Cr6SnPb in Pm-3
functional: MACE-MPA-0 (machine-learned potential)
volume: 14 Å³/atom

NiPt3 in P4/mmm, no. 123, [001] axis strained by +1.6%, remaining dimensions unchanged
functional: r²SCAN
magnetic moment: 0.5 μB/atom

MnSeO5 in C2/c
functional: r²SCAN
largest spin moment on one atom: 2.710 μB

AuRbCl4 in P21/c, no. 14
functional: optB88-vdW
volume: 29 Å³/atom
lab value: AuRbCl4 (C2/c): volume = 29.33 Å³/atom (diffraction)

VWSi3C5 in P3m1, no. 156
functional: GAM
remark: doubtful: it includes the strain energy of another functional's geometry
formation energy: 0.4 eV/atom

NiMo5 in Cmmm
functional: EAM (force field)
remark: without LO-TO splitting
highest zone-center phonon: 280 cm-1

Lu2SbBi in R-3m, no. 166
functional: HSE
formation energy: -1.1 eV/atom

TlAlGa6La8 in Fmm2, no. 42
functional: GGA-PBEsol
density of states within about 0.4 eV of the Fermi level: 1.120 states/eV per atom

Zr5Pt3 in P-4m2
functional: r²SCAN
density of states within about 0.2 eV of the Fermi level: 0.651 states/eV per atom

Pt3CuIr4 in Fmm2, no. 42
functional: PET-OMat-S (machine-learned potential)
shear modulus (Hill average): 85.78 GPa
Young's modulus (Hill average): 232.9 GPa
Poisson's ratio (Hill average): 0.357
longitudinal speed of sound in a polycrystal: 4.392 km/s
transverse speed of sound in a polycrystal: 2.069 km/s
elastic Debye temperature: 283.1 K

Sn2GeTeSe3 in P1, P1 order with 42% unlike pairs
functional: r²SCAN
formation energy: -0.2 eV/atom

TiHfTe4 in C2/m, no. 12
functional: rVV10
density of states within about 0.4 eV of the Fermi level: 0.489 states/eV per atom
energy relative to the P2/m order: -0.502 meV/atom

Co5Nb3Ti2 in P4/mmm, no. 123
functional: PET-OMat-S (machine-learned potential)
volume: 14 Å³/atom

La2InO2 in I4/mmm
functional: rMS-RPBEl
computed band gap: 0.0 eV

AlPtYGe in Cmcm, no. 63, -4.5% biaxial strain parallel to (001), zero out-of-plane strain
functional: r²SCAN
density of states within about 0.2 eV of the Fermi level: 0.398 states/eV per atom

Zn4BeMgS6 in Cm, no. 8, -2% [100] uniaxial strain
functional: G0W0+BSE
refractive index at 589 nm with excitons: 2.413

Ti2Sr2Sb2OF2 in I4/mmm, no. 139, +0.75% equibiaxial strain in (001)
functional: GGA-PBEsol
lowest optical phonon at the zone centre (negative if imaginary): 77.28 cm⁻¹

In4NSb3 in I222, no. 23, 4 GPa
functional: r²SCAN
remark: doubtful: the k-mesh, or the interpolation on it, may be too coarse
density of states within about 0.2 eV of the Fermi level: 0.399 states/eV per atom

RaLi2SiSe4 in I-42m, no. 121
functional: GGA-PBEsol
remark: without LO-TO splitting
highest zone-center phonon: 406 cm-1

C24H15F6O8AsS8 in P-1
functional: HSE06+D3
computed smallest direct gap: 0.359 eV

La2FeRhO6 in R-3
functional: SCAN
remark: doubtful: it includes the strain energy of another functional's geometry
formation energy: -2.7 eV/atom

Cu5Ag2 in I4/mmm, no. 139, I4/mmm starting geometry
functional: r2SCAN+D4
volume: 13 Å³/atom

wolframite-type ScTaO4 in P2/c, +2.4% uniaxial strain along [010]
functional: PET-MAD-S 1.6 (machine-learned potential)
volume: 12 Å³/atom

BeTe in F-43m, +1.2% uniaxial strain along [110]
functional: GAM
computed band gap: 2.1 eV
lab value: unstrained BeTe (zincblende, F-43m): band gap = 2.7 eV